Calculated properties

When rubidium tetrachloroaurate(III) (C2/c) (based on the r²SCAN-rVV10 crystal structure) is calculated with LC-ωPBE, the computed smallest direct gap is 8.53 eV.
When bismuth orthotantalate (Pnna) (single point on the r2SCAN geometry) is calculated with G0W0 from r²SCAN, the computed band gap is 4.7 eV. Experiment gives BiTaO4 (phase not stated) a band gap of 2.7 eV.
We ran GGA-PBEsol on O'3-NaNiO2 (C2/m) and found that its spin magnetic moment μS on the nickel atom is 0.65 Bohr magnetons. Measurements on NaNiO2 (C2/m) find an ordered moment of 1 μB (monoclinic Jahn-Teller distorted layered structure, powder, for Ni, neutron diffraction).
We ran vdW-DF-cx on alpha-beryllium dibromide and found that its E_form is -1.0 eV per atom. As measured, it has a formation enthalpy of -88.4 kcal/mol (298 K).
We ran GGA-PBE on K2Mo2O7 (P-1) and found that its computed smallest direct gap is 3.46 eV.
We ran revPBE on hexagonal cadmium(II) selenide (remark: the highest of several in any direction) and found that its wavenumber of the LO mode at the zone centre is 185 cm⁻¹. Measurements on it find a zone-centre LO phonon of 214 cm⁻¹ (wurtzite, E1, Raman spectroscopy).
We ran PBEsol-1/2 on HgIn₂Te₄ (I4̄2m) (based on the r²SCAN-rVV10 crystal structure) and found that its computed band gap is 1.3 eV. In experiments on it, the band gap is 0.9 eV (defect stannite, single crystal, 300 K, direct, E perpendicular to c, electroreflectance).
When Ca3Cr2Si3O12 (Ia-3d) is calculated with rev-vdW-DF2, the computed band gap is 2.2 eV.
We ran HSEsol on lithium tungsten oxide-I and found that its E_form is -2.3 eV per atom. In the lab, it shows a formation enthalpy of -1603 kJ/mol.
We ran BLYP on CsCl-type caesium bromide and found that its cell parameter a is 4.518 angstrom. In experiments on it, a = 4.29 Å (cubic CsCl type, quoted experimental value).
We ran BEEF-vdW on La₃LuSe₆ (Pnnm) and found that its average volume per atom is 28 Å³ per atom. Measurements on it find a volume of 26.68 Å³/atom (193 K, diffraction).
When cubic Laves phase cerium dialuminide is calculated with BEEF-vdW, the E_form is -0.5 eV per atom. In experiments on CeAl2 (Fd-3m), the formation enthalpy is -39 kcal/mol (298 K).
We ran GGA-PBE on barium magnesium tetrafluoride (Cmc2₁) and found that its aggregate shear modulus is 28.3 GPa, its Young's modulus (isotropic average) is 72.8 GPa, its isotropic Poisson's ratio is 0.287, its elastic stiffness c11 is 125 GPa, its elastic stiffness c12 is 33.6 GPa and its elastic stiffness c13 is 61.5 GPa. In experiments on it, the shear modulus is 33.18 GPa (orthorhombic, 293 K, Hill average of single-crystal constants, ultrasonic pulse) and the Poisson's ratio is 0.269 (orthorhombic, 293 K, Hill average of single-crystal constants, ultrasonic pulse).
When L12 NbRh₃ is calculated with PBE0, the bulk elastic modulus is 290 GPa.
When BGO (I4̄3d) is calculated with LDA, the bulk elastic modulus is 65 GPa.
When ilmenite ferrous titanate is calculated with vdW-DF3-opt2, the net magnetization is 0.8 μB/atom.